DFT results

Q: What does CHGNet 0.3.0 (machine-learned potential) give for baddeleyite-type hafnium(IV) oxide?
A: The volume is 12 Å³/atom.
Experiment gives it a volume of 11.53 Å³/atom (diffraction).

Q: What does MACE-MPA-0 (machine-learned potential) give for Sn3Ge3P5N3 (P-6, No. 174) (remark: doubtful: it relaxed to a cell whose proportions differ from the given one's by over 8%)?
A: The volume is 20 Å³/atom.

Q: What does PBE give for CeHf3O8 (Pm-3m)?
A: The volume is 11 Å³/atom.

Q: What does PBE give for W2CoPtP2 (Pmn21)?
A: The volume is 14 Å³/atom.